DFT results

SrI2 (R-3m, no. 166); HISS; theoretical Eg: 5.17 eV
SnSi8C (R3m), (11-20) surface, 5.6 Å film; HISS (remark: doubtful); theoretical Eg: 0.36 eV
Ti3W4(0001) slab (R-3m, no. 166), 19.0 Å film; BEEF-vdW; theoretical Eg: 0.00 eV
CoFCl (P21/m, no. 11), free-standing 2D crystal, 2 layers; HSE; theoretical Eg: 4.38 eV
Nb3WC4(11-20) slab (R-3m, no. 166), 4.7 Å film; HSE12; theoretical Eg: 0.00 eV
Ba2YO3F (P4/nmm), (100) surface, 10.8 Å film; LDA; theoretical Eg: 2.44 eV
Sr2MgZnBi4 (I-4m2); HISS (remark: doubtful: the k-points may have missed a band edge, or a crossing of bands); theoretical Eg: 0.16 eV
Ta (Im-3m), (311) surface, 5.4 Å film; HSE12s; theoretical Eg: 0.00 eV [lab value: bulk Ta (Im-3m): band gap = 0 eV (a metal, no gap)]